formula & symmetry & system & functional & remark & result & experiment \\
\hline
6H-germanium carbide & - & neutral germanium self-interstitial, supercell size: 36 atoms & PBE & - & theoretical widest gap near the Fermi level 0.510 eV; theoretical gap between filled and empty levels 0.510 eV & - \\
Li$_{2}$CdSiO$_{4}$ & C222$_{1}$, no. 20 & - & PBE+D3 & - & mean electron effective mass 0.47 electron masses & - \\
α-tin selenide & Pnma, no. 62 & 2D sheet, 3L & HSE06@PBE & - & ionization potential 4.62 eV & SnSe (orthorhombic (GeS-type, Pnma)): ionisation energy 4.92 eV ((100) face, XPS secondary cut-off) \\
MgYGa & P-62m & - & LDA & doubtful & density of states within about 0.2 eV of the Fermi level 0.199 states/eV per atom & - \\
ScB2N3 & C2/m & (100) surface, 5.3 Å film & LDA & doubtful: it includes the strain energy of another functional's geometry & surface energy 0.43 J/m² & - \\
Si$_{5}$GeP$_{6}$ & - & 2D sheet & PBEsol & - & theoretical band gap 1.80 eV & - \\
germanium nitride (Ge$_{3}$N$_{4}$) & I-43d, no. 220 & - & HSE06@PBE & - & theoretical widest gap near the Fermi level 2.980 eV; theoretical gap between filled and empty levels 2.980 eV & - \\
Y$_{3}$In$_{2}$Ga$_{2}$AlN$_{8}$ & C222, no. 21 & - & PBEsol & doubtful: the cell and its end members may not have kept one structure & energy of mixing from Y3In4AlN8 and Y3Ga4AlN8 in the C222 structure 48.18 meV/atom & - \\
TiMoTe$_{4}$ & P-6m2, no. 187 & neutral molybdenum on the titanium site, biaxially strained by +1.5% in the (0001) plane, cell of 24 atoms & rev-vdW-DF2 & - & mean outward shift of the defect site's first shell of neighbours -0.018 Å; largest shift of a host atom 0.019 Å & - \\
ordered Sn$_{0.5}$Ge$_{0.5}$N & Ima2, no. 46 & (0 1 0) face, 3.8 Å thin film & HSE06@PBE & - & ionization potential 5.42 eV & - \\
Ti$_{4}$AlC$_{2}$Sb & P-6m2, no. 187 & germanium atom occupying an aluminum lattice site, 1 in every 4 substituted & PBEsol & - & lattice constant a 3.118 Å; lattice constant c 13.32 Å; mean distance from the doped site to its 12 nearest neighbours 2.972 Å; change in volume per atom -0.665 % & - \\
ordered Ta$_{0.5}$Nb$_{0.5}$N & Imm2, no. 44 & neutral tantalum vacancy, 36-atom cell, μ$_{i}$ = μ$_{i}$(pure element) & MACE-MPA-0 (machine-learned potential) & - & formation energy 1.86 eV & - \\
WGeSi & I4mm, no. 107 & (1 0 0) face, 6.5 Å thin film & PBEsol & - & density of states within about 0.2 eV of the Fermi level 0.741 states/eV per atom & - \\
ordered Sn$_{0.25}$Si$_{0.75}$ & P1, no. 1 & aluminum atom occupying a silicon lattice site (site 9 of 9), 1 in every 18 substituted & PBE & - & density of states within about 0.4 eV of the Fermi level 0.135 states/eV per atom & - \\
BiSb3Te6 & Cm & neutral Te vacancy (site 2 of 6), 30-atom cell, from the pure elements & optB88-vdW & - & formation energy 1.56 eV & - \\
WMoS2Se2 & P-6m2 & - & PBEsol & - & theoretical widest gap near the Fermi level 0.794 eV; theoretical gap between filled and empty levels 0.794 eV & WMoS2Se2 (alloy, P63/mmc): optical gap 1.74 eV (nanostructure, UV-Vis absorbance) \\